* lithium bismuthate (No. 167): AM05 E_form -1.1 eV atom⁻¹
* MoWGeSi3 (No. 8): PET-MAD-S 1.6 (machine-learned potential) E_form -0.3 eV atom⁻¹
* InCr2 (No. 139): r²SCAN+rVV10 (remark: doubtful: it includes the strain energy of another functional's geometry) E_form 0.4 eV atom⁻¹
* Hg2P3Cl (No. 15): PBE+D3 (remark: doubtful: it includes the strain energy of another functional's geometry) E_form -0.2 eV atom⁻¹
* VSnS4 (P2/m): LDA (remark: doubtful: it includes the strain energy of another functional's geometry) E_form -0.8 eV atom⁻¹
* Ni4GeSi3 (No. 25): r²SCAN E_form -0.3 eV atom⁻¹
* Pt2Sn2S3Se5, ultrathin sheet: MS2 (remark: doubtful: it includes the strain energy of another functional's geometry) E_form -0.4 eV atom⁻¹
* BiSbTe (No. 156): GGA-PBEsol E_form -0.1 eV atom⁻¹
* arsenic triselenide, ultrathin sheet: GGA-PBEsol E_form 0.0 eV atom⁻¹
* Bi3SbTe6 (Cm), sheet, 1 layer: PBE+D3(BJ) E_form -0.1 eV atom⁻¹
* Zn2MgAs2P4 (No. 111): r²SCAN E_form 0.0 eV atom⁻¹
* α-quartz GeO2 (P3221): RPBE (remark: doubtful: it includes the strain energy of another functional's geometry) E_form -1.3 eV atom⁻¹ [expt.: formation enthalpy -550 kJ/mol, or -1.9 eV/atom (298 K, thermochemical tables)]
* Tl3NSe3 (R3m): PET-MAD-S 1.6 (machine-learned potential) E_form 0.1 eV atom⁻¹
* Ga3InN2As2 (No. 42): GGA-PBEsol E_form -0.1 eV atom⁻¹
* Al5InAs4Sb2 (C222): GGA-PBEsol E_form -0.3 eV atom⁻¹
* alpha-PbMgNa2: SevenNet-l3i5+D3(BJ) (machine-learned potential) E_form -0.1 eV atom⁻¹
* RbSrAu10 (P6/mmm): SevenNet-0 (machine-learned potential) E_form -0.3 eV atom⁻¹
* NiPdSi2 (No. 26): GGA-PBEsol (remark: doubtful: it includes the strain energy of another functional's geometry) E_form -0.6 eV atom⁻¹
* AlGaIn2S6 (No. 146): PET-OMat-S+D3(BJ) (machine-learned potential) E_form -0.8 eV atom⁻¹
* Ta3NbN4 (C2): PET-OMAD-S (machine-learned potential) E_form -1.3 eV atom⁻¹
* orthorhombic tridymite (SiO2) (C2221): GGA-PBE E_form -2.8 eV atom⁻¹ [expt.: SiO2 (phase not stated): formation enthalpy -910.9 kJ/mol (298.15 K, solid)]
* Ga4Al2P2As3Sb (No. 8): SCAN (remark: doubtful: it includes the strain energy of another functional's geometry) E_form -0.4 eV atom⁻¹
* RuNiSi2 (P21): MACE-MPA-0+D3(BJ) (machine-learned potential) E_form -0.7 eV atom⁻¹
* TiCrTa2O8 (Imm2): BLYP (remark: doubtful: it includes the strain energy of another functional's geometry) E_form -2.8 eV atom⁻¹
* Ru2Co4PtGe2Si2 (P3m1): GGA-PBEsol E_form -0.3 eV atom⁻¹
* BAl3P4 (No. 9): r²SCAN E_form -0.5 eV atom⁻¹
* Ta2ZrC3 (No. 71): optB86b-vdW (remark: doubtful: it includes the strain energy of another functional's geometry) E_form -0.8 eV atom⁻¹
* scheelite-type AgO4I: GGA-PBEsol (remark: doubtful) E_form -0.2 eV atom⁻¹
* AlScN2 (No. 156): LDA (remark: doubtful: it includes the strain energy of another functional's geometry) E_form -1.8 eV atom⁻¹
* GaNaSe2 (No. 140): GGA-PBE E_form -0.8 eV atom⁻¹
* corundum-type gallium oxide: LDA (remark: doubtful: it includes the strain energy of another functional's geometry) E_form -2.2 eV atom⁻¹ [expt.: Ga2O3 (β, monoclinic, C2/m): formation enthalpy -1089.1 kJ/mol]
* FeCo2Ni2 (C2/m): GGA-PBE (remark: doubtful: it includes the strain energy of another functional's geometry) E_form 0.0 eV atom⁻¹